At the LDA level, zinc pyroarsenate (Zn₂As₂O₇) (C2/m) shows a mean atomic volume of 11.5 A^3/atom. In experiments on Zn2As2O7 (C2/c), the volume is 12.13 Å³/atom (240 K, diffraction).
At the PET-OMAD-S (machine-learned potential) level, YScInN₃ (Cmcm) shows a mean atomic volume of 12.7 A^3/atom.
According to GGA-PBEsol, Zr₂NbV₂Re (C2/m) has a mean atomic volume of 17.1 A^3/atom.
At the PET-OMat-S (machine-learned potential) level, LaZrCoAu (Amm2) shows a mean atomic volume of 21.6 A^3/atom.
According to GGA-PBEsol, Ba₂TiSnO₆ (P4/mmm) (+0.8% biaxial strain parallel to (001)) has a mean atomic volume of 13.5 A^3/atom.
According to LDA, β-tin silicon (I4₁/amd) has a mean atomic volume of 14.8 A^3/atom. Experimentally, Si (Fd-3m) has a volume of 20.02 Å³/atom (298 K, diffraction).
At the GGA-PBE level, hafnium germanate (HfGeO₄) (Cmmm) (+1.5% biaxial strain parallel to (001)) shows a mean atomic volume of 11.7 A^3/atom. In the lab, unstrained HfGeO4 (I41/a) shows a volume of 10.34 Å³/atom (diffraction).
At the SevenNet-l3i5+D3(BJ) (machine-learned potential) level, tetragonal SrHfO3 (I4/mcm) shows a mean atomic volume of 13.7 A^3/atom.
At the PET-MAD-S 1.6 (machine-learned potential) level, α-tantalum hemicarbide (P-3m1) shows a mean atomic volume of 13.8 A^3/atom. When Ta2C (P-3m1) is measured, the volume is 13.77 Å³/atom (293 K, diffraction).
According to PET-OMAD-S (machine-learned potential), ordered CdSn₂S₁.₅Se₁.₅ (P2/m) (+1% biaxial strain parallel to (100)) has a mean atomic volume of 23.9 A^3/atom.
According to GGA-PBEsol, L10 FeNi (P4/mmm) has a mean atomic volume of 10.8 A^3/atom. In the lab, it shows a volume of 11.49 Å³/atom (diffraction).
According to r²SCAN, Ta₃W₃N₄ (P4mm) has a mean atomic volume of 11.7 A^3/atom.
According to WC, KNi₂PBr (I4mm) (at 1 GPa) has a mean atomic volume of 18.7 A^3/atom.
According to r²SCAN, wurtzite boron arsenide (-2.4% biaxial strain parallel to (0001)) has a mean atomic volume of 13.1 A^3/atom. In the lab, unstrained BAs (F-43m) shows a volume of 13.63 Å³/atom (diffraction).
At the r²SCAN+rVV10 level, PdNi3GeSi3 (Pm) (at 16 GPa) shows a mean atomic volume of 12.0 A^3/atom.
According to MACE-MPA-0 (machine-learned potential), Ti₂Nb₂VN₅ (R3m) has a mean atomic volume of 9.9 A^3/atom.